| crystal | space group | theory | length of lattice vector a [angstrom] | experimental value |
|---|---|---|---|---|
| ErPdSb | F-43m | LDA | 6.401 | a = 6.472 Å (single crystal, single-crystal X-ray diffraction) |